Simulation summary

strontium selenate (SrSeO4) (space group P2_1/c, no. 14) / PBE+D3 / mean atomic volume 14.7 Å³/atom [observed: volume 14.52 Å³/atom (diffraction)]
dithallium telluride (Tl2Te) (space group C2/c, no. 15) / RPBE (remark: it relaxed far from the starting structure) / mean atomic volume 41.6 Å³/atom [observed: volume 32.68 Å³/atom (293 K, diffraction)]
CsPbI2Br (space group Pnma, no. 62) / B3LYP / mean atomic volume 49.3 Å³/atom [observed: CsPbI2Br (P21/m): volume 48.16 Å³/atom (295 K, diffraction)]
BaNiF4 (space group Cmc21) / r2SCAN+U / mean atomic volume 14.6 Å³/atom [observed: volume 14.59 Å³/atom (296 K, diffraction)]
tetragonal CsAuBr3 perovskite (space group I4/mmm, no. 139) / vdW-DF3-opt2 / mean atomic volume 33.2 Å³/atom
stibnite (antimony(III) sulfide) / revPBE+D3 / mean atomic volume 22.6 Å³/atom [observed: volume 24.16 Å³/atom (diffraction)]
columbite-type magnesium metaniobate / r2SCAN+D3 / mean atomic volume 11.2 Å³/atom [observed: volume 11.31 Å³/atom (diffraction)]
AsI3 (space group R-3) / PBE0 / mean atomic volume 48.4 Å³/atom [observed: volume 40.19 Å³/atom (diffraction)]